How well do first-principles methods describe C3H6MoN2O6 (P21/m)?

Volume
- calculated, rVV10: 10.57 Å³/atom
- calculated, r2SCAN+rVV10: 10.35 Å³/atom
- expt.: 10.82 Å³/atom (173 K, diffraction)